Calculated properties

| Formula | Symmetry | System | Method | Result | experiment |
|---|---|---|---|---|---|
| SiSbAsO₇ | P6₃ | at 10 GPa | PBE | lattice constant a 4.801 Å; lattice constant c 12.65 Å; density 4.428 g/cm³; mean distance to the nearest neighbour 1.743 Å; shortest distance from Si to its first shell of neighbours 1.758 Å; longest distance from Si to its first shell of neighbours 1.793 Å | - |
| α-SnO | - | - | rev-vdW-DF2 | lattice constant a 3.846 Å; lattice constant c 4.846 Å; density 6.242 g/cm³; mean distance to the nearest neighbour 2.246 Å | a = 3.79, c = 4.83 Å (romarchite), density 6.446 g/cm³ (tetragonal) |
| γ-Nb₄N₃ | I4/mmm | - | PBE | lattice constant a 4.400 Å; lattice constant c 8.651 Å; density 8.203 g/cm³; mean distance to the nearest neighbour 2.178 Å; shortest distance from N to its first shell of neighbours 2.163 Å; longest distance from N to its first shell of neighbours 2.200 Å | a = 4.386, c = 8.683 Å (γ); NbN0.75 (alloy, tetragonal, I4/mmm): density 8.32 g/cm³ (300 K, 42.9 at.% N) |
| HfZrSe₃S₃ | Pm | - | PBE+D3(BJ) | lattice constant a 5.237 Å; lattice constant b 3.647 Å; lattice constant c 9.091 Å; density 5.809 g/cm³; mean distance to the nearest neighbour 2.443 Å; β of the conventional cell 97.13 ° | - |
| alpha-quartz SiO₂ | - | +3% equibiaxial strain in (112̄0) | PBE | lattice constant a 5.131 Å; lattice constant c 5.672 Å; density 2.350 g/cm³; mean distance to the nearest neighbour 1.627 Å; shortest distance from O to its first shell of neighbours 1.624 Å; longest distance from O to its first shell of neighbours 1.630 Å | unstrained SiO2 (quartz, P3121): a = 4.91, c = 5.394 Å; unstrained SiO2 (β-quartz (low-temperature form, trigonal), P3121): density 2.65 g/cm³ (293 K) |
| Au₂WS₄ | P4̄2m | - | PBE+D3(BJ) | lattice constant a 5.712 Å; lattice constant c 5.151 Å; density 6.975 g/cm³; mean distance to the nearest neighbour 2.330 Å; shortest distance from W to its first shell of neighbours 2.271 Å; longest distance from W to its first shell of neighbours 2.271 Å | - |
| Sr₂ZrRuO₆ | I4/m | at 3 GPa | PBEsol | lattice constant a 5.601 Å; lattice constant c 8.041 Å; density 6.104 g/cm³; mean distance to the nearest neighbour 2.099 Å; shortest distance from Zr to its first shell of neighbours 2.055 Å; longest distance from Zr to its first shell of neighbours 2.056 Å | - |
| β-BiF₃ | - | -1.5% equibiaxial strain in (001) | PBE | lattice constant a 6.452 Å; lattice constant b 6.999 Å; lattice constant c 5.227 Å; density 7.485 g/cm³; mean distance to the nearest neighbour 2.311 Å; shortest distance from F to its first shell of neighbours 2.261 Å | BiF3 (Pnma): a = 6.56, b = 7.017, c = 4.845 Å (powder XRD, on the paper's own axes); unstrained BiF3 (cubic D03 type, Fm-3m): density 8.73 g/cm³ |
| ZrTiSi₄ | Pmmn | +1% equibiaxial strain in (010) | r2SCAN | lattice constant a 3.642 Å; lattice constant b 3.597 Å; lattice constant c 14.40 Å; density 4.427 g/cm³; mean distance to the nearest neighbour 2.535 Å; shortest distance from Si to its first shell of neighbours 2.380 Å | - |
| Mg₄Ir₁₀CoNiB₄ | P4/m | -1.2% equibiaxial strain in (001) | PBEsol | lattice constant a 9.203 Å; lattice constant c 2.911 Å; density 14.69 g/cm³; mean distance to the nearest neighbour 2.266 Å; shortest distance from Co to its first shell of neighbours 2.526 Å; longest distance from Co to its first shell of neighbours 2.526 Å | - |
| SrIn₂P₂ | P6₃/mmc | uniaxially strained by -3% along [0001] | PBEsol | lattice constant a 4.123 Å; lattice constant c 17.21 Å; density 4.971 g/cm³; mean distance to the nearest neighbour 2.697 Å; shortest distance from Sr to its first shell of neighbours 3.015 Å; longest distance from Sr to its first shell of neighbours 3.015 Å | unstrained SrIn2P2 (hexagonal layered, P63/mmc): a = 4.095, c = 17.812 Å (single crystal, quoted from earlier crystal growth work) |
| antifluorite Be₂C | - | - | PBEsol | lattice constant a 4.313 Å; density 2.486 g/cm³; mean distance to the nearest neighbour 1.868 Å | a = 4.339 Å (cubic), density 2.4 g/cm³ |
| Ti₂CSn MAX phase | - | - | r2SCAN | lattice constant a 3.170 Å; lattice constant c 13.71 Å; density 6.304 g/cm³; mean distance to the nearest neighbour 2.344 Å; shortest distance from Ti to its first shell of neighbours 2.142 Å; longest distance from Ti to its first shell of neighbours 2.142 Å | a = 3.163, c = 13.675 Å, density 6.36 g/cm³ (211 MAX phase, theoretical density from lattice parameters) |
| Bi₂RuVO₆ | P4/mmm | at 8 GPa | PBEsol | lattice constant a 5.384 Å; lattice constant c 3.922 Å; density 9.727 g/cm³; mean distance to the nearest neighbour 2.058 Å; shortest distance from Bi to its first shell of neighbours 2.692 Å; longest distance from Bi to its first shell of neighbours 2.733 Å | - |
| Y₁₁Co₄Bi₉ | Cmmm | - | PBE | lattice constant a 14.09 Å; lattice constant b 21.43 Å; lattice constant c 4.085 Å | - |
| Pb₂Sn₈Se₅Te₅ | Cm | -0.8% equibiaxial strain in (001) | r2SCAN | lattice constant a 31.75 Å; lattice constant b 4.357 Å; lattice constant c 9.024 Å; density 6.471 g/cm³; mean distance to the nearest neighbour 2.935 Å; shortest distance from Se to its first shell of neighbours 2.803 Å | - |